{"formula": "orthorhombic Na9Ga4", "sg": "No. 63", "case": "(001) in-plane biaxial strain of +3%", "xc": "r2SCAN meta-GGA", "average volume per atom [Å³/atom]": 27.3}
{"formula": "monoclinic ordered Zr0.5Ti0.5Se2", "sg": "No. 13", "xc": "DFT (PBEsol)", "avg. NN distance at the Se site (3 neighbors) [Å]": 2.583}
{"formula": "NiAs-type MoN", "sg": "No. 194", "case": "-2% uniaxial strain parallel to [1-100]", "xc": "PET-OMAD-S (machine-learned potential)", "E(ε) − E(0) [meV atom⁻¹]": 5.124, "axial stress under uniaxial loading (tensile positive) [GPa]": -9.263}
{"formula": "trigonal SrGeCO", "sg": "No. 156", "xc": "MACE-MPA-0 (machine-learned potential)", "average volume per atom [Å³/atom]": 19.4}
{"formula": "orthorhombic Ru3Co4Ni", "sg": "No. 38", "xc": "revPBE", "electronic density of states near the Fermi level (within about 0.2 eV) [states/eV per atom]": 1.119, "spin polarization near EF [%]": -2.12, "largest single-site spin moment (m_max) [μB]": 1.472}
{"formula": "rhombohedral PtAgCu2", "sg": "No. 166", "case": "-0.8% uniaxial strain parallel to [0001]", "xc": "DFT (PBE)", "electronic density of states near the Fermi level (within about 0.2 eV) [states/eV per atom]": 0.375, "axial stress under uniaxial loading (tensile positive) [GPa]": -1.516}
{"formula": "orthorhombic CoVSe4", "sg": "No. 65", "case": "at 2.5 gigapascals", "xc": "PET-MAD-S 1.6 (machine-learned potential)", "average volume per atom [Å³/atom]": 18.6}
{"formula": "hexagonal ThIrGa", "sg": "No. 189", "xc": "DFT-LDA", "remark": "doubtful: it includes the strain energy of another functional's geometry", "ΔHf [eV/atom]": -0.91}
{"formula": "A-type Y2O3", "sg": "No. 164", "xc": "DFT (PBEsol)", "G_Hill [GPa]": 51.28, "Hill Young's modulus EH [GPa]": 138.2, "second-order elastic constant C11 [GPa]": 258.9, "second-order elastic constant C12 [GPa]": 149.4, "second-order elastic constant C13 [GPa]": 101.3, "experimental value": "Y2O3 (Ia-3): shear modulus 67 GPa, Young's modulus 173 GPa"}
{"formula": "monoclinic HfSn3O8", "sg": "No. 6", "xc": "DFT (PBEsol)", "ρ [g/cm3]": 6.634, "average nearest-neighbor distance [Å]": 2.054, "lattice parameter a [Å]": 3.980, "lattice constant b [Å]": 3.981, "unit-cell edge length c [Å]": 10.47, "conventional unit-cell parameter β [deg]": 90.14}
{"formula": "trigonal Ag2LiCl2Br", "sg": "No. 156", "case": "(0001) plane strained biaxially by +3%, remaining dimensions unchanged", "xc": "DFT (PBE)", "calculated minimum vertical band gap [eV]": 1.756}
{"formula": "ZnSnCl6", "case": "sheet", "xc": "DFT (PBEsol)", "remark": "doubtful", "mh* (harmonic average over directions) [m₀]": 2.780}
{"formula": "rhombohedral ordered Ge0.75Si0.25", "sg": "No. 160", "case": "(11-20) in-plane biaxial strain of -1.2%", "xc": "Tersoff (force field)", "remark": "without LO-TO splitting", "highest phonon wavenumber at q = 0 (without LO–TO splitting) [1/cm]": 441}
{"formula": "cubic ZrRu3C", "sg": "No. 221", "xc": "PBE+rVV10L", "softest optical mode frequency at q = 0 (negative if unstable) [1/cm]": 162.4}
{"formula": "tetragonal CoAl3", "sg": "No. 123", "case": "uniaxially strained by +2.4% along [100], zero transverse strain", "xc": "EAM (force field)", "softest optical mode frequency at q = 0 (negative if unstable) [1/cm]": 119.2}
{"formula": "Zn3Ge3As4F4", "sg": "Imm2", "case": "on the lattice of Zn3Ge3P4F4", "xc": "DFT (PBE)", "electronic density of states near the Fermi level (within about 0.4 eV) [states/eV per atom]": 0.254}
{"formula": "tetragonal K2ZrWO6", "sg": "No. 123", "case": "at 9 gigapascals", "xc": "DFT (PBE)", "average volume per atom [Å³/atom]": 12.9}
{"formula": "rhombohedral ordered InP0.6As0.4", "sg": "No. 160", "xc": "r²SCAN+D4", "conduction-band effective mass [m₀]": 0.05}
{"formula": "tetragonal Ca2NiReO6", "sg": "No. 87", "xc": "PBE+U", "largest single-site spin moment (m_max) [μB]": 1.800}
{"formula": "trigonal ScGe2InTe5", "sg": "No. 156", "xc": "LAK", "remark": "doubtful: it includes the strain energy of another functional's geometry", "ΔHf [eV/atom]": -0.36}
{"formula": "monoclinic WMoS2Se2", "sg": "No. 6", "case": "(001) in-plane biaxial strain of -1%", "xc": "GFN1-xTB (tight binding)", "mh* (harmonic average over directions) [m₀]": 0.732, "E(ε) − E(0) [meV atom⁻¹]": 2.218, "direction-averaged in-plane stress σip (positive for tension) [GPa]": -1.986}
{"formula": "tetragonal La2ScAlO6", "sg": "No. 87", "xc": "DFT (PBE)", "calculated minimum vertical band gap [eV]": 3.567}
{"formula": "rock-salt SiC", "sg": "No. 225", "xc": "revPBE", "remark": "doubtful: it includes the strain energy of another functional's geometry", "relative energy vs. the sphalerite-type polymorph [meV atom⁻¹]": 747.9}
{"formula": "cubic Co3O4", "sg": "No. 227", "xc": "AM05", "remark": "doubtful: the gap is so narrow that the bands may be crossed or inverted", "calculated minimum vertical band gap [eV]": 0.064}
{"formula": "tetragonal ordered Ga0.5Al0.5Sb", "sg": "No. 115", "xc": "r2SCAN meta-GGA", "average volume per atom [Å³/atom]": 29.2}
{"formula": "trigonal ScIn2AlN4", "sg": "No. 156", "xc": "DFT-LDA", "average volume per atom [Å³/atom]": 13.6}
{"formula": "alpha-LiAlO2", "sg": "R-3m", "case": "-2.4% biaxial strain in the (0001) plane", "xc": "rigid-ion Morse (force field)", "average volume per atom [Å³/atom]": 7.7, "experimental value": "unstrained LiAlO2 (P41212): volume 10.43 Å³/atom (345 K, diffraction)"}
{"formula": "orthorhombic NiAg", "sg": "No. 65", "xc": "DFT (PBEsol)", "lattice parameter a [Å]": 2.806, "lattice constant b [Å]": 4.452, "unit-cell edge length c [Å]": 4.378, "ρ [g/cm3]": 10.11, "average nearest-neighbor distance [Å]": 2.600, "minimum pair distance r_min around Ag sites [Å]": 2.600}
{"formula": "orthorhombic ordered W0.25Mo0.75S2", "sg": "No. 25", "xc": "rev-vdW-DF2", "remark": "doubtful", "conduction-band effective mass [m₀]": 0.70}
{"formula": "orthorhombic Zn3SSeTe", "sg": "No. 44", "xc": "optB88-vdW", "conduction-band effective mass [m₀]": 0.11}
{"formula": "cubic PdAl", "sg": "No. 221", "case": "cell parameters taken from PdCu", "xc": "DFT (PBEsol)", "second-order elastic constant C44 [GPa]": 120.5, "Voigt-Reuss-Hill Poisson ratio ν_VRH": 0.363, "polycrystalline P-wave velocity [km s⁻¹]": 6.326, "transverse sound velocity vt of the polycrystalline aggregate [km s⁻¹]": 2.932, "Debye temperature derived from elastic moduli [K]": 417.3}
{"formula": "cubic Cs2SnBr6", "sg": "No. 225", "xc": "rVV10", "remark": "without LO-TO splitting", "highest phonon wavenumber at q = 0 (without LO–TO splitting) [1/cm]": 192, "experimental value": "highest zone-centre phonon 222 cm⁻¹ (298 K, nu3 (t1u) mode)"}